Calculated properties

crystal  symmetry  system  functional  remark  result  observed
MgCd2SnO4  P3m1  -  PBE  -  density of states within about 0.2 eV of the Fermi energy 0.071 states/eV per atom  -
SiPd  F-43m  -  PBEsol  -  density of states within about 0.2 eV of the Fermi energy 0.432 states/eV per atom; mean magnitude of the group velocity on the Fermi surface 9.859 10⁵ m/s; C11 99.12 GPa; C12 111.6 GPa; C44 -13.66 GPa  -
PtCu2Al3  P4/mmm  under +2.25% shear between [001] and [100]  PBE  -  density of states within about 0.2 eV of the Fermi energy 0.259 states/eV per atom  -
Ti2Pd3  Cmcm  under +3.6% shear between [010] and [001]  PBEsol  -  density of states within about 0.2 eV of the Fermi energy 0.806 states/eV per atom; total energy per atom referenced to zero strain 1.102 meV/atom; shearing stress 0.654 GPa  -
WN  I4/mmm  -  TPSS  -  density of states within about 0.2 eV of the Fermi energy 0.388 states/eV per atom; mean magnitude of the group velocity on the Fermi surface 3.627 10⁵ m/s  -
Ti3AlB  Pm-3m  -  AM05  -  density of states within about 0.2 eV of the Fermi energy 0.605 states/eV per atom  -
MnCoSb2As2  Pm  at 12 GPa  PBEsol  -  density of states within about 0.2 eV of the Fermi energy 0.586 states/eV per atom; degree of spin polarisation around EF -43.81 %; maximum local spin moment 0.737 μB  -
HfSnSe4  P4/mmm  pressure: 1 GPa  PBE  -  density of states within about 0.2 eV of the Fermi energy 0.585 states/eV per atom  -
Pt2Si  P-62m  -1.2% biaxial strain in the (0001) plane  PBEsol  -  density of states within about 0.2 eV of the Fermi energy 0.204 states/eV per atom; total energy per atom referenced to zero strain 2.316 meV/atom; mean in-plane stress σ∥ (positive = tensile) -2.289 GPa  -
ZrSe2  -  sheet, on the lattice of VSe2  PBE  -  density of states within about 0.2 eV of the Fermi energy 0.370 states/eV per atom  -
ZrMoN2  P-3m1  with the lattice vectors of NbMoN2  r²SCAN  -  density of states within about 0.2 eV of the Fermi energy 0.263 states/eV per atom  -
InAl2NAs2  Imm2  -  PBEsol  -  density of states within about 0.2 eV of the Fermi energy 0.065 states/eV per atom  -
epsilon-Au3In  -  -  PBEsol  -  density of states within about 0.2 eV of the Fermi energy 0.313 states/eV per atom  -
RuSi2  I4/mmm  -  PBEsol  -  density of states within about 0.2 eV of the Fermi energy 0.615 states/eV per atom; mean magnitude of the group velocity on the Fermi surface 4.894 10⁵ m/s; energy difference ΔE with respect to the fluorite structure -19.30 meV/atom  -
TiAl3-type NbGa3  -  -  LDA  -  density of states within about 0.2 eV of the Fermi energy 0.158 states/eV per atom; mean magnitude of the group velocity on the Fermi surface 3.568 10⁵ m/s  -
W2IrCo5  Amm2  -  PBEsol  -  density of states within about 0.2 eV of the Fermi energy 0.755 states/eV per atom; degree of spin polarisation around EF -0.72 %; maximum local spin moment 0.514 μB  -
CSi7  P3m1  -  LDA  -  density of states within about 0.2 eV of the Fermi energy 0.104 states/eV per atom  -
BiSbTe4  P-6m2  -  PBE  -  density of states within about 0.2 eV of the Fermi energy 0.710 states/eV per atom  -
CSi3  R3m  -  PBE  -  density of states within about 0.2 eV of the Fermi energy 0.229 states/eV per atom; mean magnitude of the group velocity on the Fermi surface 8.125 10⁵ m/s  -
RuNi3  Pmmn  -  PBE  -  density of states within about 0.2 eV of the Fermi energy 1.781 states/eV per atom  -
CuAlO2  I-42d  -  rSCAN  doubtful  density of states within about 0.2 eV of the Fermi energy 0.063 states/eV per atom  -
NbMoN2  P-3m1  under +3% shear between [1-100] and [0001]  PBEsol  -  density of states within about 0.2 eV of the Fermi energy 0.387 states/eV per atom; total energy per atom referenced to zero strain 8.045 meV/atom; shearing stress 8.476 GPa  -
TaSnS3Se  -  2D sheet, in-plane εxx = εyy = +2%  rSCAN  -  density of states within about 0.2 eV of the Fermi energy 0.335 states/eV per atom  -
Ga2SbCl  P-6m2  -  LDA  -  density of states within about 0.2 eV of the Fermi energy 0.250 states/eV per atom  -
orthorhombic NiGe  Pnma  -1% (010) biaxial strain  PBE  -  density of states within about 0.2 eV of the Fermi energy 0.313 states/eV per atom; mean in-plane stress σ∥ (positive = tensile) -1.496 GPa  -
BaC2  P6/mmm  -  PBE  doubtful  density of states within about 0.2 eV of the Fermi energy 0.249 states/eV per atom  -
Pt3PdGeSi3  Pm  with the lattice vectors of Pt3NiGeSi3  optB88-vdW  -  density of states within about 0.2 eV of the Fermi energy 0.251 states/eV per atom  -
Pb2TiNbO6  P4/mmm  -4.5% uniaxial strain along [110], other dimensions held  PW91  -  density of states within about 0.2 eV of the Fermi energy 0.236 states/eV per atom; uniaxial normal stress (compression negative) -13.93 GPa  -
TiNbSi4  F222  -1.5% (001) biaxial strain  PBE  -  density of states within about 0.2 eV of the Fermi energy 0.261 states/eV per atom  -
InAl4  R-3m  -  r²SCAN  -  density of states within about 0.2 eV of the Fermi energy 0.409 states/eV per atom  -
L11 CoPt  R-3m  -  PBE  -  density of states within about 0.2 eV of the Fermi energy 1.082 states/eV per atom; mean magnitude of the group velocity on the Fermi surface 3.833 10⁵ m/s; degree of spin polarisation around EF -66.33 %; maximum local spin moment 1.895 μB  CoPt (P4/mmm): ordered moment = 1.7 μB (for Co, on a powder)
AlB2-type YB2  -  -  PBEsol  -  density of states within about 0.2 eV of the Fermi energy 0.331 states/eV per atom; mean magnitude of the group velocity on the Fermi surface 6.002 10⁵ m/s; G_Hill 161.6 GPa; Young's modulus (Voigt–Reuss–Hill average) 369.8 GPa; C11 384.4 GPa; C12 46.71 GPa  -